First-principles data

- Sn2GeSi in No. 115: GGA-PBEsol (remark: doubtful) C44 37.44 GPa, ν_VRH 0.277, calculated Vickers hardness (empirical relation) 4.528 GPa, longitudinal acoustic velocity (polycrystalline average) 4.385 km s⁻¹, isotropic aggregate VS 2.434 km s⁻¹, elastic Debye temperature θD 266.6 K
- TlInS2-III: GGA-PBEsol lowest optical phonon frequency at Γ (imaginary shown as negative) 34.57 cm^-1
- La7Ni3 in No. 186, sheared by +1.5% between the [11-20] and [0001] axes: GGA-PBEsol mean nearest-neighbor separation 2.813 Å, minimum distance from La to its nearest neighbors 2.781 Å, longest center-to-vertex distance in the La coordination polyhedron 3.066 Å
- SiSn in No. 156: GFN1-xTB (tight binding) average volume per atom 27.5 A^3/atom
- WTi3Si4 in No. 25, -0.5% biaxial strain parallel to (010): GGA-PBEsol average volume per atom 14.4 A^3/atom
- tetragonal perovskite KCrF3: HSE magnetic moment per atom 0.80 μB per atom
- Ga4AlAsSb4 in No. 8: PET-MAD-S 1.6 (machine-learned potential) average volume per atom 27.7 A^3/atom
- In3V3N8 in No. 6: GGA-PBEsol formation energy -0.50 eV/atom
- W2SeTe3 in No. 156, -0.8% biaxial strain parallel to (0001): PBE+D3(BJ) (remark: doubtful) static k value 17.0
- HfZrO4 in No. 119: r²SCAN computed minimum direct band gap 4.850 eV
- I-AuBr: MACE-MPA-0+D3(BJ) (machine-learned potential) average volume per atom 28.6 A^3/atom [measured: volume 27.85 Å³/atom (diffraction)]
- LiAg3Br4 in C2/m: GGA-PBE formation energy -0.68 eV/atom
- PtMoSe3Te in P3m1: PBE+D3(BJ) formation energy -0.24 eV/atom
- Co4GeSi in No. 187, under 2.5 GPa pressure: PET-OMAD-S (machine-learned potential) average volume per atom 10.6 A^3/atom
- CoAg in P-6m2: LAK magnetic moment per atom 0.86 μB per atom
- LaSc2BiO6 in R3: GGA-PBEsol lowest optical phonon frequency at Γ (imaginary shown as negative) 95.15 cm^-1
- ScGaO3 in No. 194, +2.4% biaxial strain parallel to (11-20): PET-OMat-S (machine-learned potential) ΔE vs. the undeformed cell 11.25 meV per atom, average in-plane stress (σxx + σyy)/2 (tensile > 0) 6.564 GPa
- Al5GaAs6 in No. 157: r²SCAN GH 44.18 GPa, E_VRH 110.8 GPa, C11 140.2 GPa, C12 50.05 GPa, C13 33.93 GPa
- Rb2AgMn3F12 in R-3m: PBE+U unit cell dimension a 7.695 Å, unit cell dimension c 17.40 Å
- Cd3Y2Pb3 in No. 187: PET-OMat-S (machine-learned potential) lowest optical phonon frequency at Γ (imaginary shown as negative) -44.66 cm^-1
- Ga5AlP6 in No. 146: GGA-PBE harmonic average of the effective mass of holes over crystal directions 0.272 m_0
- Zn3SSe2 in No. 156: LDA (remark: doubtful: it includes the strain energy of another functional's geometry) formation energy -0.73 eV/atom
- zinc-blende CdTe in F-43m, -0.8% uniaxial strain along [001]: MACE-MPA-0 (machine-learned potential) lowest optical phonon frequency at Γ (imaginary shown as negative) 123.2 cm^-1
- CsRbPb2Cl6 in No. 123: r²SCAN computed minimum direct band gap 2.321 eV